Computed values

We ran PBEsol on Sc₂AlF₉ (P-3m1, No. 164) (under biaxial strain of -1.6% in the (0001) plane) (remark: without LO-TO splitting) and found that its highest Γ-point phonon frequency is 703 cm^-1.
When CsCuO (Cmcm, No. 63) is calculated with r2SCAN, the V/N is 26.2 Å³/atom. Experiment gives it a volume of 25.60 Å³/atom (diffraction).
We ran HSE06 on Hf2Ru (I4/mmm) (on the lattice of Ti2Ru) and found that its electronic density of states near the Fermi level (within about 0.2 eV) is 0.599 states/eV per atom and its average electron speed at the Fermi level is 5.519 10⁵ m/s.
We ran r2SCAN on InAl3AsPSb2 (Cm) and found that its E_f is -0.36 eV atom⁻¹.
We ran PET-OMat-S (machine-learned potential) on LiScTe2 (P3m1) and found that its V/N is 28.8 Å³/atom.
When Na₃Li₃TePo₂ (Imm2, No. 44) ([001] axis strained uniaxially by +0.75%) is calculated with HISS+SOC, the calculated VBM–CBM gap is 2.11 eV.
When Sc₃Se₂S₂ (C2/m, No. 12) (under biaxial strain of +3% in the (001) plane) is calculated with r2SCAN, the unit cell dimension a is 12.71 angstrom, the unit cell dimension b is 3.834 angstrom, the cell parameter along the c axis is 6.482 angstrom, the theoretical density is 3.801 g/cc, the average nearest-neighbor distance ⟨dNN⟩ is 2.641 angstrom and the shortest center-to-vertex distance in the S coordination polyhedron is 2.620 angstrom.
When Ba₂MgAl₇ (P-4m2, No. 115) is calculated with HSE06, the calculated VBM–CBM gap is 0.00 eV.
We ran LDA on Hf₂ZrCrN₂ (Amm2, No. 38) and found that its net spin moment is 0.13 μ_B/atom.
We ran SevenNet-l3i5 (machine-learned potential) on CuHg₂InSe₄ (I-4, No. 82) and found that its V/N is 28.0 Å³/atom.
When La₂In₃Sn (Cm, No. 8) is calculated with r2SCAN, the V/N is 28.5 Å³/atom.
When Y2ZnAl (P4/mmm) is calculated with LDA, the electronic density of states near the Fermi level (within about 0.2 eV) is 0.628 states/eV per atom and the average electron speed at the Fermi level is 3.439 10⁵ m/s.
We ran DD-RSH-CAM on Sc₄Se₃SCl₄ (Fmm2, No. 42) (under biaxial strain of -2% in the (001) plane) and found that its calculated VBM–CBM gap is 2.91 eV.
When K2CdCl2Br2 (I4/mmm) is calculated with PBEsol, the min. optical phonon freq. at Γ (imag. as negative) is 29.09 cm^-1, the mean clamped-ion dielectric constant is 3.088, the long-wavelength index of refraction (isotropic average) is 1.757 and the birefringence Δn (ne − no) is 0.008.
We ran PBEsol on Al₃Ti₃In₂ (Amm2, No. 38) (using the Mg₃Ti₃In₂ cell parameters) and found that its average nearest-neighbor distance ⟨dNN⟩ is 2.854 angstrom and its average nearest-neighbor distance at the 12-coordinate Al site is 3.006 angstrom.
We ran WC on PtAl₄Ga (P4/mmm, No. 123) and found that its electronic density of states near the Fermi level (within about 0.2 eV) is 0.260 states/eV per atom.
When CdAs₂ (I4₁22, No. 98) (under biaxial strain of -4.5% in the (110) plane) is calculated with PET-OMat-S (machine-learned potential), the strain energy is 28.51 meV per atom and the average in-plane stress (σxx + σyy)/2 (tensile > 0) is -4.061 GPa.
We ran LDA on ordered In₀.₇₅Al₀.₂₅Sb₀.₇₅As₀.₂₅ (Cm, No. 8) ([100] axis strained uniaxially by -0.5%) and found that its strain energy is 0.172 meV per atom and its uniaxial stress σ (positive in tension) is -0.334 GPa.
When ZnCuSnSiAs₄ (I-4, No. 82) is calculated with PBEsol, the E_f is -0.05 eV atom⁻¹.
We ran HSE06 on Zr2BiSb (R3m) (-2.25% uniaxial strain along [0001]) and found that its calculated VBM–CBM gap is 0.00 eV.
We ran SCAN on CrC₂ (P6/mmm, No. 191) (using the CrB₂ cell parameters) and found that its calculated VBM–CBM gap is 0.00 eV.
When Heusler MnCo₂Sb (Fm-3m, No. 225) is calculated with PBEsol+DMFT, the largest paramagnetic-state d-shell local moment at long times is 3.599 μ_B and the max. d-shell μ_inst is 3.734 μ_B.
We ran TM on Sc₂MgO₄ (R3m, No. 160) and found that its calculated Eg (direct) is 3.327 eV.
We ran HISS on Ge₂O (P-3m1, No. 164) (remark: without LO-TO splitting) and found that its highest Γ-point phonon frequency is 245 cm^-1.
We ran r2SCAN on WNb₂CN₂ (Amm2, No. 38) and found that its V/N is 10.7 Å³/atom.
We ran HSE06 on CaV₂O₆ (C2/m, No. 12) and found that its calculated Eg (direct) is 4.502 eV.
When Zr₂Sb (I4/mmm, No. 139) is calculated with PBEsol, the V/N is 21.9 Å³/atom.
We ran r²SCAN+rVV10 on FrCs₄HBr₄ (I4/m, No. 87) ([100] axis strained uniaxially by +1.5%) and found that its strain energy is 0.521 meV per atom and its uniaxial stress σ (positive in tension) is 0.257 GPa.
When Rh4Fe (I4/m) is calculated with r²SCAN+rVV10 (remark: not the ground state), the E_f is -0.06 eV atom⁻¹.
When ordered In₀.₂₅Ga₀.₅Al₀.₂₅Sb₀.₇₅As₀.₂₅ (Amm2, No. 38) is calculated with PET-MAD-S 1.6 (machine-learned potential), the E_f is -0.27 eV atom⁻¹.
When Cu (Fm-3m) (-1% uniaxial strain along [110]) is calculated with optB86b-vdW, the electronic density of states near the Fermi level (within about 0.2 eV) is 0.296 states/eV per atom, the average electron speed at the Fermi level is 11.06 10⁵ m/s, the ħω_p (directional average) is 9.085 eV, the orientation-averaged ρλ product is 6.646 10⁻¹⁶ Ω m², the strain energy is 0.575 meV per atom and the uniaxial stress σ (positive in tension) is -1.487 GPa. When unstrained Cu (Fm-3m) is measured, the plasma energy is 9.3 eV (optical constants).
We ran HSE06 on B₄N₃P (P3m1, No. 156) (remark: doubtful: it includes the strain energy of another functional's geometry) and found that its E_f is -0.62 eV atom⁻¹.